GW (G₀W₀@HSE06) run on rhombohedral InS₆Y₃ (#146) finished: computed minimum direct band gap = 3.639 eV
HSE06 run on orthorhombic BaN₂Si (#64) finished: computed electronic band gap = 4.15 eV [experimental value: optical gap = 4.1 eV (roughly, at an unstated temperature)]
HSE06 run on orthorhombic BaSi2 (Pnma) finished: computed minimum direct band gap = 1.486 eV [experimental value: BaSi2 (Pnma): smallest direct gap = 1.39 eV (film, 500 nm, 295 K, direct absorption edge from photocurrent spectrum)]
PBEsol run on LiTlI2 (Cmcm) finished: E_form = -1.03 eV atom⁻¹
HSE06 run on Ba4Cd2Sb3P (Cm), on the lattice of Ba4Zn2Sb3P finished: computed minimum direct band gap = 1.028 eV
r2SCAN+SOC run on orthorhombic Cu₄S₂Te₂Ti (#42) finished: E_form = -0.51 eV atom⁻¹
LDA run on hexagonal CaI₆Sr₂ (#189) (remark: doubtful) finished: hole effective mass (harmonic mean over directions) = 0.737 m_e
SCAN+rVV10 run on orthorhombic GaMn (#63) finished: density of electronic states g(E) within roughly 0.2 eV on either side of the Fermi level = 0.542 states/eV per atom, average Fermi velocity = 4.920 10⁵ m/s, spin polarization near the Fermi level = -46.85 %, maximum spin magnetic moment on a single atom = 3.434 Bohr magnetons